Computed values

We ran BEEF-vdW on Sr3BSbO3 (P63/mmc) and found that its theoretical widest gap near the Fermi level is 2.363 eV and its theoretical gap between filled and empty levels is 2.363 eV.
We ran DD-r2SCANH on Se_S^{0} in orthorhombic PdRb2SSe (Cmc21) (supercell of 30 atoms) and found that its theoretical widest gap near the Fermi level is 2.531 eV and its theoretical gap between filled and empty levels is 2.531 eV.
We ran PBE0 on FeAlF6 (R-3) and found that its theoretical widest gap near the Fermi level is 6.380 eV, its theoretical gap between filled and empty levels is 6.380 eV and its largest spin moment on one atom is 4.310 μB.
When Rb_Cs in orthorhombic CsF4Fe (Pbcm) (1-in-4 replacement) is calculated with r2SCANh (remark: not the ground state), the theoretical widest gap near the Fermi level is 3.061 eV, the theoretical gap between filled and empty levels is 3.061 eV, the net spin moment of the cell is 20 μB and the largest spin moment on one atom is 4.209 μB.
We ran DD-RSH-CAM on Vac_Pt^{0} (next to 4 Si, 1 Ti and 3 Zr) in rhombohedral Pt2Si2TiZr (R3m) (supercell of 24 atoms) and found that its theoretical widest gap near the Fermi level is 0.848 eV and its theoretical gap between filled and empty levels is 0.848 eV.
We ran HSE06 on Cl_S (next to 3 Mg and 1 Zn) in hexagonal MgS3Zn2 (P63mc) (4.17% Cl substitution) and found that its theoretical widest gap near the Fermi level is 3.334 eV and its theoretical gap between filled and empty levels is 0.000 eV.
When lanthanum stannate pyrochlore is calculated with PBEsol+U, the theoretical widest gap near the Fermi level is 2.775 eV and the theoretical gap between filled and empty levels is 2.775 eV. Experiment gives La2Sn2O7 (Fd-3m) a band gap of 4.5 eV (pyrochlore).
We ran GW (G0W0 from r2SCAN) on Ge_Al in tetragonal LiAlSe2 (lithium aluminum diselenide) (I-42d) (10% Ge substitution) and found that its theoretical widest gap near the Fermi level is 1.981 eV and its theoretical gap between filled and empty levels is 1.345 eV. When undoped LiAlSe2 (Pna21) is measured, the band gap is 3.6 eV (powder, optical band gap).
We ran PBEsol on orthorhombic O3Sr2Zn (Immm) and found that its theoretical widest gap near the Fermi level is 1.043 eV and its theoretical gap between filled and empty levels is 1.043 eV.
When Bi_S (next to 6 Pb) in rhombohedral Pb6S7Sn (R-3) (1-in-28 replacement) is calculated with r²SCAN (remark: doubtful: the cells may differ in a second way, such as a distortion that only some of them made, so their differences needn't come from the stated change), the theoretical widest gap near the Fermi level is 0.424 eV.
We ran LDA on Vac_Se^{0} (site 1 of 4) in trigonal AlGaSeTe (P3m1) (supercell of 48 atoms) and found that its theoretical widest gap near the Fermi level is 0.328 eV and its theoretical gap between filled and empty levels is 0.328 eV.
We ran mBJ on a neutral Se vacancy (site 2 of 3) in wurtz-stannite AgCd2GaSe4 (Pmn21) (32-atom cell) and found that its theoretical widest gap near the Fermi level is 1.738 eV and its theoretical gap between filled and empty levels is 1.738 eV. In experiments on undoped AgCd2GaSe4 (Pmn21), the band gap is 1.7 eV (293 K, optical absorption edge).
When a neutral Na-on-Ag antisite in K2NaAg3C6N6 (P-31m) (36-atom cell) is calculated with PBEsol+D3(BJ), the theoretical widest gap near the Fermi level is 2.494 eV and the theoretical gap between filled and empty levels is 2.494 eV.
When Bi_S (next to 3 Ga) in trigonal AlGa7S2Se6 (P3m1) (1-in-6 replacement) is calculated with HSE06+D3(BJ), the theoretical widest gap near the Fermi level is 1.153 eV and the theoretical gap between filled and empty levels is 0.000 eV.
We ran HSE06 on Vac_Hg^{0} in rhombohedral F6HgNi (R-3) (supercell of 32 atoms) and found that its theoretical widest gap near the Fermi level is 2.321 eV, its theoretical gap between filled and empty levels is 0.000 eV, its net spin moment of the cell is 2 μB and its largest spin moment on one atom is 0.263 μB.
We ran SCAN0 on a neutral P vacancy (site 1 of 2) in In3P2As (P63mc) (36-atom cell) and found that its theoretical widest gap near the Fermi level is 0.520 eV and its theoretical gap between filled and empty levels is 0.000 eV.
When Sn substituting for Sb (next to 3 Ga and 1 In) in InGa3PSb3 (Amm2) (1 in 12) is calculated with HSE06, the theoretical widest gap near the Fermi level is 0.257 eV and the theoretical gap between filled and empty levels is 0.000 eV.
When Cd_Bi (5-fold site) in HP-bismuth trioxide (6.25% Cd substitution) is calculated with HSE06, the theoretical widest gap near the Fermi level is 2.400 eV and the theoretical gap between filled and empty levels is 0.000 eV. Measurements on undoped Bi2O3 (P21/c) find a band gap of 2.8 eV (approximate).
When Sb_Si in reidite (zirconium orthosilicate) (1-in-8 replacement) is calculated with PBEsol, the theoretical widest gap near the Fermi level is 2.287 eV and the theoretical gap between filled and empty levels is 0.101 eV. As measured, undoped ZrSiO4 (I41/amd) has a band gap of 7.1 eV (estimate from synchrotron-excited luminescence spectra).
We ran HLE17 on monoclinic Lu2MgO6Ti (P21/c) and found that its theoretical widest gap near the Fermi level is 3.378 eV and its theoretical gap between filled and empty levels is 3.378 eV.
We ran r2SCAN-L on hexagonal GeO8Sn6 (P63mc) and found that its theoretical widest gap near the Fermi level is 2.054 eV and its theoretical gap between filled and empty levels is 2.054 eV.
We ran r2SCAN0 on Pb substituting for In in Fr2AgInCl6 (Fm-3m) (1 in 4) and found that its theoretical widest gap near the Fermi level is 2.688 eV, its net spin moment of the cell is 1 μB and its largest spin moment on one atom is 0.123 μB.
We ran DD-r2SCANH on Ba_Cs in trigonal CsP2RbZn2 (P-3m1) (1-in-4 replacement) and found that its theoretical widest gap near the Fermi level is 1.016 eV and its theoretical gap between filled and empty levels is 0.000 eV.
We ran PBEsol on Ag_Cu in monoclinic CuF2O3W (P21/m) (1-in-4 replacement) and found that its theoretical widest gap near the Fermi level is 1.525 eV and its theoretical gap between filled and empty levels is 0.368 eV.